DFT results

A (100) slab of HfPt2Cu (Pmmn) (9.1 Å slab) was studied in BEEF-vdW, where its calculated band gap equals 0.00 eV.

Within HSEsol, a (110) slab of perite (PbBiO2Cl) (5.1 Å slab) is found to have a calculated band gap of 3.86 eV. When PbBiO2Cl (Cmcm) is measured, the optical gap is 2.45 eV (at an unstated temperature, by diffuse reflectance, on a powder).

A (010) slab of Pt5NiGe3 (Amm2) (11.5 Å slab) was studied in HISS, where its calculated band gap equals 0.00 eV.

A (100) slab of NbSiC2 (Pmn2_1) (7.9 Å slab) was studied in DFT-HSE06, where its calculated band gap equals 0.00 eV.

AgRu (R-3m) was studied in DFT-r2SCAN, where its calculated band gap equals 0.00 eV.

The (111) surface of C (Fd-3m) (4.1 Å film, hydrogen-capped) was studied in DFT-HSE06, where its calculated band gap equals 3.89 eV. Experiment gives bulk C (diamond, Fd-3m) a band gap of 5.5 eV (298 K).

Ga5NP4 (Imm2) was studied in DFT (LDA), where its calculated band gap equals 0.24 eV.

A (100) slab of NbRuAu (Cmcm) (9.2 Å slab) was studied in DFT-HSE06, where its calculated band gap equals 0.00 eV.